DFT (r2SCAN) gives Fe2Co (space group I4/mmm) (remark: without LO-TO splitting) a maximum zone-center phonon frequency (no LO-TO splitting) of 328 cm⁻¹.
DFT (PBEsol) gives TaNb2Pt3 (space group P4/mmm) (remark: without LO-TO splitting) a maximum zone-center phonon frequency (no LO-TO splitting) of 224 cm⁻¹.
DFT (PBEsol) predicts that zircon gadolinium vanadate (remark: without LO-TO splitting) has a maximum zone-center phonon frequency (no LO-TO splitting) of 889 cm⁻¹. When GdVO4 (I41/amd) is measured, the highest zone-centre phonon is 884 cm⁻¹ (Raman).
DFT (r2SCAN) predicts that ordered BaPdTe0.75Se0.25 (space group Imm2) (+3% biaxial (010) strain at constant perpendicular cell length) (remark: without LO-TO splitting) has a maximum zone-center phonon frequency (no LO-TO splitting) of 129 cm⁻¹.
hybrid DFT (HSE06) gives D022 VNi3 (space group I4/mmm) (sheared by +3.38% between the [100] and [001] axes) (remark: without LO-TO splitting) a maximum zone-center phonon frequency (no LO-TO splitting) of 288 cm⁻¹.
PET-MAD-S 1.6 (machine-learned potential) predicts that Pd7Zn (space group Fm-3m) (remark: without LO-TO splitting) has a maximum zone-center phonon frequency (no LO-TO splitting) of 242 cm⁻¹.
DFT (r2SCAN) predicts that CaHgCl2 (space group R-3m) (remark: without LO-TO splitting) has a maximum zone-center phonon frequency (no LO-TO splitting) of 267 cm⁻¹.
DFT (PBEsol) predicts that delafossite PdCoO2 (space group R-3m) (remark: without LO-TO splitting) has a maximum zone-center phonon frequency (no LO-TO splitting) of 687 cm⁻¹. Experiment gives PdCoO2 (R-3m) a highest zone-centre phonon of 730 cm⁻¹ (delafossite, single crystal).
PET-MAD-S 1.6 (machine-learned potential) predicts that RbSnH (space group P21/m) (remark: without LO-TO splitting) has a maximum zone-center phonon frequency (no LO-TO splitting) of 1555 cm⁻¹.
DFT (PBEsol) predicts that LaRuGe2 (space group R-3m) (on the lattice of LaNiGe2) (remark: without LO-TO splitting) has a maximum zone-center phonon frequency (no LO-TO splitting) of 267 cm⁻¹.
DFT (PBEsol) gives Sc8Zr2ZnHg (space group I4/mmm) (+2% uniaxial strain along [110], other dimensions held) (remark: without LO-TO splitting) a maximum zone-center phonon frequency (no LO-TO splitting) of 223 cm⁻¹.
DFT (r2SCAN) predicts that K2LuInO4 (space group P2/m) (remark: without LO-TO splitting) has a maximum zone-center phonon frequency (no LO-TO splitting) of 520 cm⁻¹.